Simulation summary

## SnO2 (space group P42/nmc, No. 137), at the lattice parameters of ZrO2
LDA results
computed smallest direct gap: 1.086 eV
experimental value: unstrained SnO2 (tetragonal, P42/mnm): band gap = 3.6 eV

## Ti4Si3Ge (space group P2/m), at 10 GPa
PBEsol results
volume: 13.6 Å³ per atom

## GeH (space group P42/mmc, No. 131)
PBEsol results
energy of formation: 0.46 eV per atom

## MgGeN2 (space group R3m, No. 160), (0001) plane strained biaxially by +0.75%
r2SCAN results
volume: 12.1 Å³ per atom

## fluorite-type LuH2
PBEsol results
volume: 10.2 Å³ per atom
experimental value: volume = 10.62 Å³/atom (diffraction)

## PtFe (space group C2/m, No. 12)
PBEsol results
density of states within about 0.2 eV of the Fermi level: 0.786 states/eV per atom
mean Fermi velocity: 3.456 10⁵ m/s
spin polarisation near the Fermi level: -39.89 %
largest spin moment on one atom: 2.854 μB
experimental value: PtFe (chemically ordered): ordered moment = 2.8 μB (for Fe, neutron diffraction)

## GeSi3C3Sn (space group Pm, No. 6), ε_biax = -2.4% in the (010) plane, all other strains zero
WC results
density of states within about 0.2 eV of the Fermi level: 0.072 states/eV per atom

## pyrite-type MgTe2, (111) plane strained biaxially by +1.5%
PBE results
remark: without LO-TO splitting
top optical phonon: 205 cm⁻¹

## CsCl-type MnV
LDA results
density of states within about 0.2 eV of the Fermi level: 0.372 states/eV per atom
mean Fermi velocity: 5.061 10⁵ m/s

## Cu6CrMn2F18 (space group P-3m1, No. 164)
PBE+U results
largest spin moment on one atom: 4.570 μB

## ordered W0.5Mo0.5O3 (space group P4cc, No. 103), +1.5% strain along [001], no Poisson relaxation
SevenNet-0 (machine-learned potential) results
energy relative to the unstrained cell: 1.417 meV/atom
uniaxial stress, positive in tension: 1.971 GPa

## Hf2Mo2C3N (space group R3m)
PBEsol results
remark: doubtful: it includes the strain energy of another functional's geometry
energy of formation: -0.70 eV per atom

## Sr2MnFeO6 (space group P4/mmm), -0.8% biaxial strain in the (100) plane
PW91 results
density of states within about 0.2 eV of the Fermi level: 0.216 states/eV per atom
spin polarisation near the Fermi level: 47.31 %
largest spin moment on one atom: 3.062 μB
energy relative to the unstrained cell: 1.645 meV/atom
mean in-plane stress, positive in tension: -2.800 GPa

## PbCl2, atomically thin sheet
PBEsol results
computed band gap: 2.91 eV

## ordered Hf0.25Zr0.5Ti0.25S2 (space group P3m1, No. 156)
rev-vdW-DF2 results
volume: 21.4 Å³ per atom

## Cs2FeS2O8 (space group R-3m)
r2SCAN results
net moment: 0.00 μB per atom